First-principles data

Q: What does MACE-MPA-0 (machine-learned potential) give for hexagonal Mn<sub>6</sub>AlGe (P-6m2) (remark: not the ground state)?
A: The V/N is 12.0 A^3/atom.

Task: estimate the PBEsol result for MgPd5Sn (P4/mmm).
Answer: V/N 16.6 A^3/atom

Task: estimate the PET-OMat-S (machine-learned potential) result for orthorhombic Hf<sub>2</sub>Rh<sub>4</sub>NiPd (Cmmm).
Answer: V/N 15.1 A^3/atom

When TiNi3 (P63/mmc) at ambient pressure is measured, the volume is 11.67 Å³/atom (diffraction).
Task: estimate the MS-PBEl result for orthorhombic TiNi<sub>3</sub> (Pmmn) (at 5 GPa).
Answer: V/N 11.2 A^3/atom

Q: What does rVV10 give for triclinic C<sub>10</sub>H<sub>6</sub>Cl<sub>2</sub>AuI<sub>4</sub>N<sub>2</sub> (P-1) (-1% biaxial strain in the (001) plane)?
A: The V/N is 17.4 A^3/atom.

Task: estimate the PBEsol result for monoclinic ordered K₀.₅Rb₂.₅AgBr₂ (C2/m) (under uniaxial strain of -0.75% in the [100] direction).
Answer: V/N 40.8 A^3/atom

Task: estimate the HSEsol result for tetragonal NbMoAl<sub>6</sub> (P4/mmm) (-1.5% uniaxial strain along [001]).
Answer: V/N 14.9 A^3/atom

Task: estimate the r2SCAN result for monoclinic PbSnMgSe<sub>3</sub> (P2<sub>1</sub>/m).
Answer: V/N 30.2 A^3/atom

Q: What does r2SCAN give for rhombohedral Zr<sub>2</sub>GaB (R-3m)?
A: The V/N is 17.7 A^3/atom.

Task: estimate the PBEsol result for orthorhombic CsMg<sub>3</sub>CdAs<sub>3</sub> (Pmm2).
Answer: V/N 26.5 A^3/atom

When MgSiO3 (Pbca) at ambient pressure is measured, the volume is 10.43 Å³/atom (diffraction).
Task: estimate the PET-OMat-S (machine-learned potential) result for MgSiO<sub>3</sub> post-perovskite (at 1.5 GPa).
Answer: V/N 8.4 A^3/atom

Q: What does HSE06 give for triclinic V<sub>9</sub>Se<sub>8</sub> (P1)?
A: The V/N is 16.9 A^3/atom.

Q: What does PET-OMat-S (machine-learned potential) give for YRu3AlP (P-6m2)?
A: The V/N is 16.4 A^3/atom.

Task: estimate the r2SCAN result for orthorhombic La<sub>3</sub>Rh<sub>4</sub>Sn<sub>4</sub> (Immm).
Answer: V/N 23.9 A^3/atom

When unstrained Ca2FeO3Cl (P4/nmm) is measured, the volume is 14.44 Å³/atom (diffraction).
Task: estimate the r2SCAN result for tetragonal Ca<sub>2</sub>FeO<sub>3</sub>Cl (P4/nmm) (+2% biaxial strain in the (001) plane).
Answer: V/N 14.7 A^3/atom

Task: estimate the LDA result for orthorhombic Ca<sub>2</sub>CdTe<sub>3</sub> (Immm).
Answer: V/N 28.8 A^3/atom

In the lab, unstrained SnSe (Fm-3m) shows a volume of 27.27 Å³/atom (diffraction).
Q: What does HSE06 give for rock-salt SnSe (+1.5% biaxial strain in the (111) plane)?
A: The V/N is 27.4 A^3/atom.

Task: estimate the PBEsol result for SnSi5C6 (R3) (-3% uniaxial strain along [0001]).
Answer: V/N 10.9 A^3/atom

Q: What does PBEsol give for monoclinic CuZnScSe<sub>3</sub> (Cm)?
A: The V/N is 23.1 A^3/atom.

Q: What does LDA give for trigonal BeSe (P-3m1)?
A: The V/N is 17.5 A^3/atom.

Task: estimate the PBEsol result for orthorhombic Pb<sub>6</sub>S<sub>2</sub>SeTe<sub>3</sub> (Pmmm).
Answer: V/N 30.2 A^3/atom

Task: estimate the PET-MAD-S 1.6 (machine-learned potential) result for trigonal PbGe<sub>2</sub>SSe<sub>2</sub> (P3m1).
Answer: V/N 24.6 A^3/atom

In experiments on SnTe (Fm-3m), the volume is 31.55 Å³/atom (diffraction).
Task: estimate the BLYP result for tetragonal SnTe (I4<sub>1</sub>md).
Answer: V/N 36.9 A^3/atom

Task: estimate the HSE06+D3 result for monoclinic C<sub>8</sub>H<sub>8</sub>N<sub>2</sub>Se<sub>2</sub> (C2/c) (at 3 GPa).
Answer: V/N 9.9 A^3/atom